niobium arsenide (P6_3/mmc) by PET-OMAD-S (machine-learned potential) (remark: without LO-TO splitting) → highest-frequency Γ mode without LO–TO splitting 252 cm^-1; vs experiment: NbAs (I41md): highest zone-centre phonon = 268 cm⁻¹ (at room temperature, by Raman spectroscopy, on a single crystal)
Li2O2Pd (Immm) by PBEsol (remark: without LO-TO splitting) → highest-frequency Γ mode without LO–TO splitting 616 cm^-1